[DFT-PBEsol] InAl3C3 (P-6m2), N substituting for C (4-fold site), 1 in 12: substitution energy = -2.96 eV
[DFT-PBEsol] Hf2CoNi3Si4 (Cm), (010) surface, 5.6 Å film (remark: doubtful: the cell's symmetry or starting geometry may have kept it from a lower structure): surface energy = 2.56 J/m²
[PBE+D3(BJ)] GeSiAs2O (Cc, #9), (010) slab, 12.7-Å-thick slab: electron affinity = 4.29 eV
[DFT-PBEsol] chalcopyrite AgAlS2 (I-42d): volume = 20.7 Å³ per atom [experimental value: volume = 20.80 Å³/atom (diffraction)]
[PBEsol+D3(BJ)-ATM] BiNa3, (110) slab, approximately 13 Å thick, with Au on the outermost Na sites: work function = 3.86 eV
[PET-OMat-S (machine-learned potential)] Al5Pt2NiCoRu (Amm2, #38): formation energy = -0.79 eV per atom
[DFT-r2SCAN] MgCa3LiB3N6 (R-3m, #166), O_N, 1 of 12 replaced: substitution energy = -1.48 eV
[DFT-PBE] SnTiSr2O6 (I4/m, #87), (100) slab, 5.6-Å-thick slab: surface energy = 0.78 J/m²
[LAK] ordered GeS0.5Se0.5 (Pmc2_1, #26), nanosheet, 4 layers thick (remark: doubtful): electron affinity = 3.28 eV
[DFT (LDA)] AlSc2YN4 (I-4m2, #119): volume = 11.2 Å³ per atom
[DFT (LDA)] AlGaInAs3 (Imm2, #44), (100) slab, 4.1-Å-thick slab: electron affinity = 3.75 eV
[RPBE] AlGaIn2O6 (Cm, #8) (remark: doubtful: it includes the strain energy of another functional's geometry): formation energy = -1.68 eV per atom
[DFT-HSE06] AlBAs2, (11-20) slab, slab thickness ca. 9 Å, Miller indices {110} referred to the underlying cubic lattice: ionization potential = 5.35 eV
[LAK] AlBN2 (Cm, #8), C_N (4-fold site), 1 of 16 replaced: net spin moment of the cell = 1 μB, largest spin moment on one atom = 0.378 μB
[DFT-PBE] tetragonal HfO2, (100) slab, 10.7-Å-thick slab: ionization potential = 5.75 eV
[DFT-r2SCAN] ZnCd2SSe2 (Cm, #8): theoretical widest gap near the Fermi level = 1.279 eV, theoretical gap between filled and empty levels = 1.279 eV
[DFT-r2SCAN] wurtzite AlP, (10-10) slab, 16.7-Å-thick slab: ionization potential = 5.90 eV
[DFT-r2SCAN] Al2CdSe4 (C2, #5): volume = 26.0 Å³ per atom [experimental value: Al2CdSe4 (I-4): volume = 25.20 Å³/atom (diffraction)]
[PBE+D3] ordered In0.625Ga0.375N (P-4, #81), V_In (q = 0) (site 4 of 4), supercell size: 32 atoms, reference: pure elements (remark: doubtful: it includes the strain energy of another functional's geometry): formation energy = 5.53 eV
[WC] cubic SrF2 (Fm-3m), (111) surface, 16.6 Å film: electron affinity = 1.19 eV
[DFT-PBEsol] RuScP (P-62m, #189), Sc_Ru (q = 0), supercell of 27 atoms: density of states within about 0.4 eV of the Fermi level = 0.415 states/eV per atom
[DFT (LDA)] VTl2CS (P-6m2, #187), (11-20) slab, 6.8-Å-thick slab: surface energy = 0.43 J/m²
[DFT-PBE] Si (I4_1/amd, #141), H_i (q = 0), +1% biaxial (001) strain, 32-atom supercell, elemental reference states: formation energy = 1.44 eV
[DFT-r2SCAN] sulvanite-type TaCu3Se4 (P-43m, #215), V_Cu (q = 0), supercell of 32 atoms: theoretical widest gap near the Fermi level = 1.765 eV, theoretical gap between filled and empty levels = 0.000 eV [experimental value: undoped TaCu3Se4 (P-43m): band gap = 2.43 eV (powder, optical absorption)]
[r2SCAN+D3(BJ)] AgMg (Pm-3m, #221), (110) slab, 11.4-Å-thick slab (remark: doubtful): density of states within about 0.2 eV of the Fermi level = 0.297 states/eV per atom
[PBE+D3(BJ)] NbSe2 (P6_3/mmc, #194), nanosheet, thickness 1 layer: work function = 4.92 eV
[DFT-HSE06] ordered Hf0.5Zr0.5O2 (P-4m2, #115), V_Hf (q = 0), supercell of 24 atoms: theoretical widest gap near the Fermi level = 2.711 eV, theoretical gap between filled and empty levels = 2.060 eV, net spin moment of the cell = 4 μB, largest spin moment on one atom = 0.689 μB
[rVV10] Ge3Sc6Sb6AsTe20 (P31m, #157): lattice constant a = 7.365 Å, lattice constant c = 23.78 Å
[MACE-MPA-0 (machine-learned potential)] PbMgAg2Pt2 (Imm2, #44): energy of mixing from PtAgPb and PtAgMg in the Imma structure = 6.529 meV/atom
[DFT (LDA)] gamma-SnF2 (P41212), (001) surface, 6.1 Å film: ionization potential = 5.91 eV
[DFT (LDA)] Ti4IrNi3Si4 (Pm), neutral Ir-on-Ni antisite (site 3 of 3), 24-atom cell, from the pure elements (remark: doubtful: it includes the strain energy of another functional's geometry): formation energy = -0.42 eV
[DFT-PBE] MnCoPb (P63/mmc): density of states within about 0.2 eV of the Fermi level = 0.760 states/eV per atom, spin polarisation near the Fermi level = -29.80 %, largest spin moment on one atom = 3.561 μB